orthorhombic Sn₂SiGe₃ (Cmc2₁, #36)
functional: GFN1-xTB (tight binding)
polycrystalline longitudinal sound velocity: 4.564 km s⁻¹
v_t (polycrystal): 2.296 km s⁻¹
θ_D^el: 258.2 K

monoclinic Sn₃GeSi₂N₈ (Pm, #6)
functional: DFT-PBEsol
remark: doubtful
orientationally averaged effective hole mass (harmonic average): 5.218 m0

hexagonal Fe₄WHf (P6₃mc, #186)
functional: PET-OMat-S (machine-learned potential)
isotropic shear modulus μ (Hill approximation): 66.65 GPa
Hill-averaged Young's modulus: 173.4 GPa
C11: 229.4 GPa
C12: 83.61 GPa
C13: 106.4 GPa
C33: 258.9 GPa

rhombohedral Al₃Ba₃SiGe₂ (101̄0) (R32, #155), 8.7 Å film
functional: DFT-PBEsol
work function: 2.84 eV

tetragonal Zn₃CdO₄ (P4̄m2, #115), neutral native Zn interstitial, 32-atom cell, from the pure elements
functional: PET-OMAD-S (machine-learned potential)
formation enthalpy: 2.26 eV

Fe3N (P6322)
functional: DFT-PBEsol
DOS within ~0.4 eV of E_F: 0.877 states/eV per atom
spin polarization near the Fermi level: -41.29 %
largest on-site spin moment: 2.055 Bohr magnetons
measured: ordered moment = 2.2 μB (powder, for Fe, 4.2 K, time-of-flight neutron diffraction)

orthorhombic silver copper sulfide (AgCuS) (Cmcm, #63)
functional: DFT (LDA)
remark: doubtful: the gap is so narrow that the bands may be crossed or inverted
calculated minimum direct band gap: 0.302 eV
measured: AgCuS (room-temperature orthorhombic (beta), Cmc21): band gap = 1.25 eV (powder, 300 K, diffuse reflectance)

rhombohedral Sn₂ZnMg₃O₈ (R3̄m, #166)
functional: rigid-ion Morse (force field)
K_0: 151 GPa

rhombohedral Y₂GeI₂ (R3̄m, #166)
functional: PBE+D3(BJ)
volume per atom: 31.7 Å^3/atom

trigonal CuNiSb₂ (101̄0) (P3̄m1, #164), 10.5 Å film
functional: AM05
work function: 4.31 eV

wurtzite gallium phosphide (101̄0) (P6₃mc, #186), 10.1 Å film
functional: rev-vdW-DF2
IP: 5.33 eV
measured: GaP (F-43m): ionisation energy = 6.01 eV

alpha-silicon nitride, Si-site Sb (site 2 of 2), 1 in 12
functional: DFT-PBEsol
calculated maximum bandgap in the neighbourhood of the Fermi energy: 1.623 eV
calculated ε(lowest unoccupied) − ε(highest occupied): 0.080 eV
measured: undoped Si3N4 (P31c): optical gap = 5.6 eV (powder, diffuse reflectance edge)

monoclinic GeSiO₄ (001) (P2₁, #4), 21.4 Å film
functional: DFT-PBE
IP: 8.07 eV

trigonal GaIn₂SbAs₂ (P3m1, #156), neutral native As interstitial, 36-atom cell
functional: DFT-r2SCAN
calculated ε(lowest unoccupied) − ε(highest occupied): 0.000 eV

monoclinic PbSi₃O₈ (C2, #5), neutral vacant O site (site 4 of 4), 24-atom cell, from the pure elements
functional: DFT-PBE
remark: doubtful: it includes the strain energy of another functional's geometry
formation enthalpy: 2.33 eV

AlIn3P2AsSb (Cm)
functional: DFT-PBEsol
ΔE_f: -0.18 eV/atom